{"formula": "orthorhombic Al5P4As(100)", "sg": "Imm2", "case": "7.8 Å film", "xc": "PBE+D3(BJ)", "electron affinity (EA) [eV]": 4.24}
{"formula": "rhombohedral Cs4CdAsP(11-20)", "sg": "R3m", "case": "12.4 Å film", "xc": "HSE06@PBE", "theoretical band-gap energy [eV]": 0.96}
{"formula": "tetragonal LaNbO4(001)", "case": "8.8 Å film", "xc": "GGA-PBE", "electron affinity (EA) [eV]": 2.99}
{"formula": "hexagonal calcium copper phosphide (CaCuP)", "sg": "P6_3/mmc", "case": "(11-20) surface plane, 6.1 Å film", "xc": "SCAN", "remark": "doubtful: it includes the strain energy of another functional's geometry", "surface energy [J m-2]": 1.27}
{"formula": "tetragonal lanthanum ruthenium aluminum boride (LaRu2Al2B)", "sg": "P4/mmm", "case": "Co_Ru defect, 1 in 8", "xc": "rev-vdW-DF2", "remark": "doubtful: it includes the strain energy of another functional's geometry", "ΔE_sub [eV]": 0.52}
{"formula": "orthorhombic cadmium indium aluminum oxide (CdInAlO4)", "sg": "Imma", "case": "neutral V_Al defect, 28-atom cell", "xc": "GGA-PBEsol", "M_tot per cell [Bohr magnetons]": 3, "maximum spin magnetic moment on a single atom [Bohr magnetons]": 0.411}
{"formula": "tetragonal intermetallic W2Mo(001)", "sg": "I4/mmm", "case": "14.2 Å film", "xc": "LDA", "DOS within ~0.2 eV of E_F [states/eV per atom]": 0.823}
{"formula": "hexagonal KSrCO3F(11-20)", "sg": "P-6m2", "case": "10.5 Å film", "xc": "r²SCAN+D3(BJ)-ATM", "theoretical minimum vertical band gap [eV]": 4.322, "observed": "bulk KSrCO3F (P-6m2): optical gap 6.36 eV (single crystal, UV transmission cut-off wavelength)"}
{"formula": "monoclinic scandium indium nitride (ScInN2)", "sg": "C2/m", "case": "(010) surface plane, 4.9 Å film", "xc": "MACE-MPA-0 (machine-learned potential)", "surface energy [J m-2]": 2.00}
{"formula": "monoclinic osmium iron nickel boride (OsFe2NiB4)", "sg": "Pm", "xc": "GGA-PBEsol", "total magnetic moment per atom [μB/atom]": 0.28}
{"formula": "trigonal indium gallium arsenide (In2GaAs3)", "sg": "P3m1", "case": "(11-20) surface plane, 10.7 Å film", "xc": "LDA", "electron affinity (EA) [eV]": 4.35}
{"formula": "BiSc3Se2Te4", "case": "2D sheet", "xc": "GGA-PBE", "electron effective mass m* [m_0]": 0.49}
{"formula": "hexagonal hafnium zirconium nitride (HfZrN2)", "sg": "P-6m2", "case": "(11-20) surface plane, 9.5 Å film", "xc": "LDA", "theoretical band-gap energy [eV]": 0.00}
{"formula": "intermetallic Li2AgCd", "case": "thin film exposing the (100) face, about 11 Å thick ({110} on the underlying cubic axes)", "xc": "GGA-PBEsol", "remark": "doubtful", "DOS within ~0.2 eV of E_F [states/eV per atom]": 0.397}
{"formula": "cubic intermetallic LiMg2Ga", "sg": "Fm-3m", "xc": "r²SCAN+rVV10", "DOS within ~0.4 eV of E_F [states/eV per atom]": 0.173}
{"formula": "tetragonal iridium palladium germanide (IrPdGe)", "sg": "P4/nmm", "case": "neutral Ge_Pd defect, 24-atom cell", "xc": "r²SCAN", "DOS within ~0.4 eV of E_F [states/eV per atom]": 0.475}
{"formula": "cubic ScN(001)", "case": "11.2 Å film", "xc": "GGA-PBE", "DOS within ~0.2 eV of E_F [states/eV per atom]": 0.014}
{"formula": "CdBr2", "case": "neutral Br vacancy in a sheet, 36-atom cell", "xc": "GGA-PBE", "electron affinity (EA) [eV]": 4.51}
{"formula": "trigonal molybdenum chromium nitride (Mo3CrN4)", "sg": "P-3m1", "case": "(10-10) surface plane, 7.3 Å film", "xc": "GGA-PBEsol", "remark": "doubtful", "surface energy [J m-2]": 2.35}
{"formula": "Pt2CuAl6", "sg": "I4/mmm", "xc": "r²SCAN", "lowest optical phonon frequency at Γ (imaginary shown as negative) [cm^-1]": 91.22}
{"formula": "YIrCoSi2", "sg": "I-4m2", "case": "(100) surface, 7.9 Å film", "xc": "PET-OMat-S (machine-learned potential)", "surface energy [J m-2]": 2.00}
{"formula": "As2Se3", "case": "neutral V_As defect (3-fold site) in a sheet, 30-atom cell", "xc": "r²SCAN", "remark": "doubtful", "electron work function [eV]": 5.30}
{"formula": "r-BN", "sg": "R3m", "case": "2D sheet, 1 layer", "xc": "rVV10", "electron effective mass m* [m_0]": 0.95}
{"formula": "tetragonal ZrO2(100)", "case": "9.0 Å film", "xc": "revTPSS", "ionization potential (IP) [eV]": 5.08}
{"formula": "orthorhombic GeSiO4(110)", "sg": "C222_1", "case": "5.0 Å film", "xc": "PBE0@PBE", "theoretical band-gap energy [eV]": 7.14}
{"formula": "chalcopyrite InGaSb2", "xc": "GGA-PBEsol", "unit-cell parameter a [Å]": 6.326, "c-axis length [Å]": 12.58, "mass density [g/cm^3]": 5.648, "mean nearest-neighbor separation [Å]": 2.696, "Ga–neighbour distance averaged over the 4 closest atoms [Å]": 2.655}
{"formula": "monoclinic In5Al3P7As", "sg": "Cm", "xc": "SevenNet-0 (machine-learned potential)", "formation energy [eV atom⁻¹]": -0.36}
{"formula": "B2 CsH", "case": "neutral V_H defect, 32-atom cell, H-rich", "xc": "PBE+D3(BJ)", "remark": "doubtful: it includes the strain energy of another functional's geometry", "E_form [eV]": 0.87}
{"formula": "orthorhombic chromium manganese selenide (CrMn2Se3)", "sg": "Immm", "case": "(100) surface plane, 5.6 Å film", "xc": "GGA-PBEsol", "total magnetic moment per atom [μB/atom]": 2.07}
{"formula": "trigonal Ta6CN2", "sg": "P312", "case": "neutral N_i defect, 27-atom cell", "xc": "LDA", "greatest distance moved by any host atom [Å]": 0.091}
{"formula": "ZnSiN2", "sg": "R3m", "case": "(11-20) surface, 6.2 Å film", "xc": "PET-MAD-S 1.6 (machine-learned potential)", "surface energy [J m-2]": 1.26}
{"formula": "monoclinic GeSi2O6", "sg": "C2", "case": "neutral V_Ge defect, 36-atom cell", "xc": "GGA-PBE", "average nearest-neighbor outward relaxation at the defect site [Å]": 0.002, "greatest distance moved by any host atom [Å]": 0.155}